Calculated properties

Formula  Symmetry  System  Functional  Remark  Result  measured
rock-salt scandium monobismuthide  -  -0.5% strain applied along the [111] axis  DFT (PBE)  without LO-TO splitting  highest zone-center phonon 182 cm-1  -
dicalcium lead tetraoxide (Ca2PbO4)  Pbam  -  MACE-MPA-0 (machine-learned potential)  -  volume 14.3 Å³/atom  volume 13.73 Å³/atom (diffraction)
wurtzite CdTe  P63mc  -  DFT (PBEsol)  -  elastic constant C44 11.80 GPa; Poisson's ratio (Hill average) 0.351; longitudinal speed of sound in a polycrystal 3.217 km/s; transverse speed of sound in a polycrystal 1.540 km/s; elastic Debye temperature 158.8 K  CdTe (F-43m): longitudinal speed of sound 3.08 km/s; CdTe (zinc blende, F-43m): Debye temperature 163 K (from elastic constants); CdTe (zincblende, F-43m): Poisson's ratio 0.41, transverse speed of sound 1.7 km/s (300 K)
PtCu5  C2/m  uniaxial strain ∥ [001]: +1%, transverse dimensions constant  PET-OMAD-S (machine-learned potential)  -  energy relative to the unstrained cell 0.932 meV/atom; uniaxial stress, positive in tension 2.432 GPa  -
TaAg  Cmmm  -  DFT (PBE)  without LO-TO splitting  highest zone-center phonon 157 cm-1  -
SiS2  P21/c  +1% biaxial strain in the (100) plane  B3LYP  -  calculated band gap 4.49 eV  -
Ti4CN3  C2/m  +2% biaxial strain in (010), no Poisson relaxation  DFT (PBE)  -  density of states within about 0.2 eV of the Fermi level 0.399 states/eV per atom; energy relative to the unstrained cell 15.15 meV/atom; mean in-plane stress, positive in tension 12.04 GPa  -
TaW3S2Se6  Pm  -  PBE+D3(BJ)  -  density of states within about 0.4 eV of the Fermi level 0.253 states/eV per atom  -
Bi2TiAlO6  P4/mmm  pressurized to 3 GPa  r2SCAN meta-GGA  -  density of states within about 0.2 eV of the Fermi level 0.287 states/eV per atom  -
MoAl  R-3m  at the lattice parameters of TiAl  LAK  -  density of states within about 0.2 eV of the Fermi level 0.582 states/eV per atom; mean Fermi velocity 6.006 10⁵ m/s  -
Hf2ZrWC4  C2/m  -1.5% biaxial strain in (100), no Poisson relaxation  DFT (PBE)  -  calculated band gap 0.00 eV  -
Sc3GaN4  Pm  on the lattice of In3GaN4  DFT (PBE)  -  mean distance to the nearest neighbour 2.097 Å; mean distance from the Sc site to its 4 nearest neighbours 2.153 Å  -
lutetium orthotantalate (LuTaO4)  P-4m2  -  DFT-LDA  -  volume 10.6 Å³/atom  LuTaO4 (P2/c): volume 11.92 Å³/atom (diffraction)
PbTi2VO7  P2_1/m  -  PBE+U  -  magnetic moment 0.09 μB/atom  -
Cu2CoSiO4  Pmn2_1  -  PBE+U  -  lattice constant a 6.349 Å; lattice constant b 5.655 Å; lattice constant c 5.151 Å  -
ZrTi2O6  C2  (100) in-plane biaxial strain of -1.5%  rigid-ion Morse (force field)  doubtful  energy relative to the unstrained cell 0.393 meV/atom; mean in-plane stress, positive in tension -0.115 GPa  -